First-principles data

TiVO3 (#161), biaxially strained by -2% in the (10-10) plane
functional: r²SCAN
magnetization M: 0.0 μB per atom

TiSiC2 (#160)
functional: GGA-PBEsol
lowest zone-centre optic mode frequency (negative when imaginary): 164.7 cm^-1
average ε∞: 13.29
polarization-averaged long-wavelength refractive index: 3.645

ordered Ba0.5Ca0.5TiO3 (#123), uniaxially strained by +1.6% along [110], zero transverse strain
functional: LAK
calculated minimum direct energy gap: 2.577 eV

Ge2As2Te5 (P-3m1), -1% biaxial strain in the (0001) plane
functional: rev-vdW-DF2
volume: 27 Å^3/atom

Ru3Pt (#221)
functional: rSCAN
N(E) within ~0.2 eV of EF: 0.981 states/eV per atom
average vF: 6.236 10⁵ m/s

Sr3P4 (#43)
functional: GGA-PBE
CBM effective mass: 0.67 mₑ

ordered Ge0.5Si0.5O2 (#109), uniaxial [110] strain of -0.5%
functional: GGA-PBEsol
average Poisson strain: 0.159 %

GaAlPBi (#25)
functional: GGA-PBEsol
Voigt–Reuss–Hill shear modulus: 29.52 GPa
modulus of elasticity (Hill average): 75.76 GPa
VRH Poisson's ratio: 0.283
polycrystalline longitudinal sound velocity: 4.217 km s⁻¹
transverse elastic wave velocity in the polycrystal: 2.320 km s⁻¹
Debye temperature ΘD from the average sound velocity: 261.6 K

ordered Ga0.5Al0.5N (#156)
functional: GGA-PBE
calculated VBM–CBM gap: 2.7 eV

Cd2SnMgSe4 (#25)
functional: GGA-PBEsol
calculated minimum direct energy gap: 1.324 eV

GeP, sheet, both in-plane lattice constants changed by -1%
functional: GGA-PBEsol
calculated minimum direct energy gap: 1.741 eV

1T-HfS2 (#164)
functional: rev-vdW-DF2
lowest zone-centre optic mode frequency (negative when imaginary): 155.5 cm^-1

Y3Fe3Co10C2 (#191)
functional: GGA-PBE
volume: 13 Å^3/atom

CoCu (#194)
functional: DFT-LDA
magnetization M: 0.8 μB per atom

fcc Zr
functional: LAK
N(E) within ~0.2 eV of EF: 1.474 states/eV per atom
average vF: 4.464 10⁵ m/s
direction-averaged ωp: 5.846 eV
direction-averaged resistivity scaling figure of merit (ρ0λ): 7.033 10⁻¹⁶ Ω m²

NaLi2CuMoSe4 (#111)
functional: GGA-PBEsol
remark: not the ground state; doubtful
N(E) within ~0.2 eV of EF: 0.345 states/eV per atom
spin polarisation near the Fermi level: 74.96 %

TiWO5 (#38), under biaxial strain of +1.5% in the (100) plane, other dimensions fixed
functional: DFT-LDA
N(E) within ~0.2 eV of EF: 0.088 states/eV per atom
ΔE vs. the undeformed cell: 9.213 meV/atom
half-trace of the in-plane stress tensor (compression negative): 7.470 GPa

FeMnVO6 (P42nm)
functional: PBE+U
largest local magnetic moment (spin contribution): 4.270 μ_B

LiOsO3 (R-3c), +3% biaxial strain in the (0001) plane, other dimensions held
functional: PET-OMAD-S (machine-learned potential)
ΔE vs. the undeformed cell: 20.67 meV/atom
half-trace of the in-plane stress tensor (compression negative): 10.68 GPa

Cu2FeTiSe4 (I-42m)
functional: SevenNet-l3i5 (machine-learned potential)
formation energy from the elements: -0.4 eV/atom

CuPt (#123)
functional: vdW-DF2
remark: doubtful
N(E) within ~0.2 eV of EF: 0.826 states/eV per atom

LiZnB2 (P-6m2)
functional: SevenNet-l3i5 (machine-learned potential)
remark: without LO-TO splitting
highest phonon wavenumber at q = 0 (without LO–TO splitting): 1590 cm^-1

W2N (#141)
functional: PET-OMAD-S (machine-learned potential)
volume: 12 Å^3/atom

MnFePtPd (Cmmm)
functional: GGA-PBEsol
N(E) within ~0.2 eV of EF: 0.979 states/eV per atom
spin polarisation near the Fermi level: -42.46 %
largest local magnetic moment (spin contribution): 3.495 μ_B

ordered BiSbSe1.5Te1.5 (#160), uniaxial [1-100] strain of -1%
functional: PBE+D3(BJ)
unit-cell parameter a: 4.177 Å
cell parameter along the c axis: 58.52 Å
volumetric mass density: 7.172 g/cm³
average distance from each atom to its closest neighbor: 2.975 Å
d_min(Sb–first shell): 2.973 Å
longest Sb–neighbour distance in the first coordination sphere: 3.015 Å

ScMn6Ge6 (#191)
functional: DFT-LDA
formation energy from the elements: -0.3 eV/atom

Pb2Mo3C3Sn2 (P3m1)
functional: rev-vdW-DF2
formation energy from the elements: 0.5 eV/atom

La2YLuO6 (#156)
functional: GGA-PBE
CBM effective mass: 1.67 mₑ

GaBP2 (#115)
functional: DFT-LDA
remark: doubtful: the gap is so narrow that the bands may be inverted
CBM effective mass: 0.25 mₑ

HfO2 (Pca21), -1.2% biaxial strain in the (001) plane
functional: HSE06@PBE
calculated minimum direct energy gap: 6.446 eV
experiment: unstrained HfO2 (monoclinic, P21/c): smallest direct gap 5.61 eV (powder, 300 K, diffuse reflectance)

WMoO6, sheet, -1% uniaxial strain in its plane, at right angles to a shortest lattice vector
functional: HSE06@PBE
calculated minimum direct energy gap: 3.565 eV

spinel Co2SiO4, biaxially strained by -1.5% in the (001) plane
functional: rigid-ion Morse (force field)
ΔE vs. the undeformed cell: 4.187 meV/atom
half-trace of the in-plane stress tensor (compression negative): -4.761 GPa